First-principles data

Compound  Symmetry  System  Method  Result  lab value
rock-salt scandium monosulfide  Fm3̄m  -  r2SCAN  formation enthalpy -2.11 eV/atom  formation enthalpy = -413 kJ/mol (powder, 298 K, mass-loss Knudsen effusion)
sodium lanthanum titanate  Pmn2₁  -  r2SCAN  formation enthalpy -3.31 eV/atom  -
MgTeO₄  Cmmm  -  r2SCAN  crystallographic density D_x 5.38 g/cm3; decomposition energy (negative if stable) 21 meV atom⁻¹; E_coh 4.31 eV/atom  -
NaTe₂O₄Cl  P4/mmm  (001) face  r2SCAN+rVV10  VBM depth below vacuum (semi-local functional) 7.38 eV; depth of the conduction band minimum below the vacuum level in semilocal DFT 6.87 eV  -